{"formula": "Sc2CSb", "sg": "P63/mmc", "xc": "HSE06 hybrid DFT", "V/N [Å^3/atom]": 17.9}
{"formula": "Al1 Au1 Ca1", "sg": "No. 129", "xc": "DFT-LDA", "V/N [Å^3/atom]": 21.0}
{"formula": "Al4 As3 Ga2 N3", "sg": "No. 156", "xc": "PET-MAD-S 1.6 (machine-learned potential)", "V/N [Å^3/atom]": 16.1}
{"formula": "CaNiPb", "sg": "P4/nmm", "xc": "GGA-PBEsol", "V/N [Å^3/atom]": 22.7}
{"formula": "Ti2GaN", "sg": "R-3m", "xc": "r²SCAN+D3(BJ)-ATM", "V/N [Å^3/atom]": 12.8}
{"formula": "O1 S1 Sb1", "sg": "No. 139", "case": "uniaxial strain ε = -2% along [110]", "xc": "PET-MAD-S 1.6 (machine-learned potential)", "V/N [Å^3/atom]": 17.3}
{"formula": "enargite (Cu₃AsS₄)", "case": "(100) biaxial strain, ε = +1%", "xc": "r2SCAN meta-GGA", "V/N [Å^3/atom]": 18.3, "experiment": "unstrained Cu3AsS4 (Pmn21): volume 18.37 Å³/atom (diffraction)"}
{"formula": "Mg1 Pd2 Zr1", "sg": "No. 225", "xc": "GGA-PBEsol", "V/N [Å^3/atom]": 17.0}